Computed values

Within DFT (r2SCAN), Cu$_2$Fe(CN)$_4$ (C2/m) is found to have a theoretical minimum direct band gap of 0.90 eV.
Within hybrid DFT (HSE06), spinel MgSc$_2$Se$_4$ (Fd$\bar{3}$m) is found to have a theoretical minimum direct band gap of 2.03 eV. As measured, it has a band gap of 2.3 eV (powder, optical absorption).
BaGa$_2$SnSe$_6$ (P1) was studied in r²SCAN+rVV10, where its theoretical minimum direct band gap equals 2.07 eV. When BaGa2SnSe6 (trigonal, R3) is measured, the band gap is 1.95 eV.
Within hybrid DFT (HSE06), CuTaS$_3$ (Pnma) is found to have a theoretical minimum direct band gap of 1.04 eV. As measured, it has a band gap of 1.24 eV (photoluminescence).
Rb3YP2 (Ibam) was studied in hybrid DFT (HSE06), where its theoretical minimum direct band gap equals 1.41 eV.
Within hybrid DFT (HSE06), HfTeSe (C2/m) is found to have a theoretical minimum direct band gap of 0.56 eV.
Rh2I5Cl (Cc) was studied in hybrid DFT (HSE06), where its theoretical minimum direct band gap equals 2.06 eV.
Within hybrid DFT (HSE06), Zn3SeO6 (R3) is found to have a theoretical minimum direct band gap of 2.87 eV.
LaB$_3$O$_6$ (Cc) (ISPIN = 1) was studied in DFT (PBE), where its theoretical minimum direct band gap equals 4.39 eV.
Within hybrid DFT (HSE06), AgZnPS$_4$ (I$\bar{4}$) is found to have a theoretical minimum direct band gap of 3.68 eV. In the lab, AgZnPS4 (Pna21) shows an optical gap of 2.76 eV (at an unstated temperature).
Within r²SCAN+U, Cs$_2$Ba$_2$V$_3$F$_{12}$ (P$\bar{3}$m1) is found to have a theoretical minimum direct band gap of 3.34 eV.
Within hybrid DFT (HSE06), Al$_2$V$_3$Mo$_7$O$_{18}$ (P1) is found to have a theoretical minimum direct band gap of 2.12 eV and a density of 6.18 g/cm3.
Within hybrid DFT (HSE06), Zn2VN3 (Cmc21) is found to have a theoretical minimum direct band gap of 2.52 eV. In experiments on Zn2VN3 (alloy, P63mc), the band gap is 2.15 eV (film, optical transmittance edge).
Within hybrid DFT (HSE06), Ca2Ge3O8 (R-3m) is found to have a theoretical minimum direct band gap of 4.99 eV, a density of 4.67 g/cm3 and a ΔE vs. competing phases of 64 meV/atom.